DFT results

## zinc blende GaN with Sc on 33.3% of the cation sites, stress-free, one quasi-random Ga32Sc16N48 cell
DFT-LDA results
unit-cell dimension a: 4.572 Å

## wurtzite GaN with Mg on 16.7% of the cation sites and Zr on 16.7% of the cation sites, (0001) film at 0% biaxial strain, one quasi-random Ga32Mg8Zr8N48 cell
DFT-LDA results
remark: not checked against measurements
unit-cell dimension a: 3.260 Å
c: 5.166 Å

## Si-doped layered hexagonal AlN with charge-compensating cation vacancies (Si on 6.25%, vacancies on 2.08% of cation sites), layers held flat, stress-free, one quasi-random Al44Si3N48 cell
GGA-PBEsol results
remark: not checked against measurements
unit-cell dimension a: 3.288 Å
c: 4.143 Å

## sphalerite-type Ga0.75Sc0.25N with B occupying 8.33% of the cation sublattice, stress-free, one quasi-random Ga32Sc12B4N48 cell
DFT-LDA results
remark: not checked against measurements
unit-cell dimension a: 4.484 Å

## Pca21-phase Hf0.5Zr0.5O2 with Mo on 12.5% and vacancies on 6.25% of the cation sites, the vacancies compensating the dopant charge, stress-free, one quasi-random Zr14Hf12Mo4O64 cell
GGA-PBEsol results
remark: not checked against measurements
unit-cell dimension a: 5.397 Å
b lattice parameter: 4.983 Å
c: 5.085 Å

## SrPdIn4 in No. 63, axes a < c < b
r2SCAN meta-GGA results
length of lattice vector a: 4.579 Å
b lattice parameter: 17.192 Å
lattice constant c: 7.532 Å

## Ba2Bi3 in Immm, axes a < b < c
r2SCAN meta-GGA results
remark: without dispersion, so weakly bound layers or chains may lie too far apart
length of lattice vector a: 4.827 Å
b lattice parameter: 7.959 Å
lattice constant c: 10.245 Å
experiment: a = 4.819, b = 7.989, c = 9.982 Å (293 K, diffraction, on the paper's own axes)

## N-doped rutile TiO2 with 1 N replacing O and 1 interstitial H per 8 formula units, lowest arrangement found, stress-free, space group Cm, the ideal rutile cell's axes a ≤ b
DFT-LDA results
remark: not checked against measurements
length of lattice vector a: 4.500 Å
b-axis lattice constant: 4.631 Å
lattice constant c: 2.927 Å
formula unit volume Vfu: 30.50 Å^3
greatest deviation of any interaxial angle from 90°: 0.3 deg

## Li2CdPb in No. 225
r2SCAN meta-GGA results
length of lattice vector a: 6.799 Å
experiment: a = 6.69 Å (diffraction)

## Mg-doped GaN in the planar-constrained layered hexagonal phase (12.5% cation substitution, compensating vacancies at 4.17% of N sites), stress-free, one quasi-random Ga42Mg6N46 cell
r2SCAN+rVV10 results
remark: not checked against measurements
unit-cell dimension a: 3.354 Å
c: 4.586 Å

## polar orthorhombic (Pca21) ZrO2 with Ca on 6.25% of the cation sites and compensating vacancies on 3.12% of the O sites, stress-free, one quasi-random Zr30Ca2O62 cell
GGA-PBEsol results
remark: not checked against measurements; the polar phase is strongly distorted
unit-cell dimension a: 5.206 Å
b lattice parameter: 5.079 Å
c: 5.121 Å

## layered hexagonal (held flat) Al0.67Sc0.33N with La on 8.33% of the cation sites, clamped to the wurtzite phase's (0001) plane at -1% biaxial strain, one quasi-random Al28Sc16La4N48 cell
r2SCAN meta-GGA results
remark: not checked against measurements
unit-cell dimension a: 3.300 Å
c: 4.785 Å

## zinc blende GaN with Zr on 6.25% of the cation sites and compensating vacancies on 2.08% of the cation sites, stress-free, one quasi-random Ga44Zr3N48 cell
r2SCAN meta-GGA results
remark: not checked against measurements
unit-cell dimension a: 4.532 Å

## BaAl2Ge2 in No. 139
r2SCAN meta-GGA results
length of lattice vector a: 4.152 Å
lattice constant c: 13.798 Å
experiment: a = 4.185, c = 13.453 Å (diffraction)

## polar orthorhombic (Pca21) Hf0.5Zr0.5O2 with Ba on 3.12% of the cation sites and compensating vacancies on 1.56% of the O sites, (001) film at -1% biaxial strain, one quasi-random Zr16Hf15BaO63 cell
GGA-PBEsol results
remark: not checked against measurements
unit-cell dimension a: 5.210 Å
b lattice parameter: 4.987 Å
c: 5.118 Å

## polar orthorhombic (Pca21) Hf0.5Zr0.5O2 with Fe on 12.5% of the cation sites and compensating vacancies on 3.12% of the O sites, stress-free, one quasi-random Hf14Zr14Fe4O62 cell
GGA-PBEsol results
remark: not checked against measurements
unit-cell dimension a: 5.239 Å
b lattice parameter: 5.016 Å
c: 5.057 Å